Formula  Symmetry  Method  V/N [Å³/atom]  lab value
SrCaAuAsO6  Cm  DFT-HSE06  12.7  -
B$_3$Mn  C2/m  MACE-MPA-0 (machine-learned potential)  7.2  -
Br$_6$Li$_2$Pd  P$\bar{3}$1m  vdW-DF2  28.1  -
Ta2Mo4C5  P1  PET-MAD-S 1.6 (machine-learned potential)  11.6  -
Al$_2$C$_2$Ti$_3$W  P3m1  MACE-MPA-0 (machine-learned potential)  13.6  -
CoNi$_4$  I4/m  DFT-r2SCAN  10.5  -
AsC$_3$Ti$_4$  C2/m  PET-MAD-S 1.6 (machine-learned potential)  11.8  -
BaCo$_4$P$_4$Y  P4/mmm  PET-OMat-S (machine-learned potential)  16.0  -
HoLiSe$_2$  R$\bar{3}$m  PET-OMat-S+D3(BJ) (machine-learned potential)  21.8  -
CaB2C2  I4/mcm  GAM  10.7  -
HgSSeZn  R3m  DFT-PBEsol  23.8  -
Ba$_2$GeMg$_6$Si$_2$  Amm2  DFT-r2SCAN  26.0  -
B$_5$N$_4$P  Imm2  DFT-r2SCAN  7.0  -
O$_4$SiTi  I4$_1$/a  MACE-MPA-0+D3(BJ) (machine-learned potential)  8.9  -
Sb2Si3S9  P63/m  DFT-PBEsol  25.3  -
Mo$_3$Ti$_2$  C2/m  EAM (force field)  16.4  -
Bi$_4$U$_3$Y  Pm$\bar{3}$m  PET-OMat-S (machine-learned potential)  32.4  -
AsB$_4$Ga$_2$Sb$_5$  Pmm2  DFT-r2SCAN  20.5  -
AlNTi  I$\bar{4}$m2  DFT-PBEsol  11.7  -
Hg$_2$STe  I$\bar{4}$2d  PET-MAD-S 1.6 (machine-learned potential)  30.5  -
AgInMg$_2$Se$_4$  I$\bar{4}$2m  DFT-HSE06  27.2  -
Ba$_3$Lu$_2$O$_5$Te  P4/mmm  DFT-HSE06  20.5  -
AsIrTe  Pmn2$_1$  PET-OMat-S+D3(BJ) (machine-learned potential)  20.4  -
Ba4Sr4Ca5  I4/m  DFT-r2SCAN  54.1  -
Zr3Ti3Ge2Si  P-62m  DFT-r2SCAN  17.9  -
As$_2$Bi$_2$PSc$_5$  Imm2  DFT-r2SCAN  22.8  -
CN$_2$NbTi$_2$  I4/mmm  r2SCAN+D3(BJ)-ATM  10.1  -
I$_2$Pb  Cmc2$_1$  r2SCAN+rVV10  42.4  I2Pb (R-3m): volume 41.84 Å³/atom (diffraction)
CoMnNi$_{14}$Pd$_6$Pt$_2$  Fmm2  DFT-PBEsol  12.1  -
CsRbLa2O4  P-6m2  DFT-PBEsol  19.9  -
Fe4As3PSe4  P1  MACE-MPA-0 (machine-learned potential)  15.4  -
IrBiTe  P213  DFT-r2SCAN  23.6  -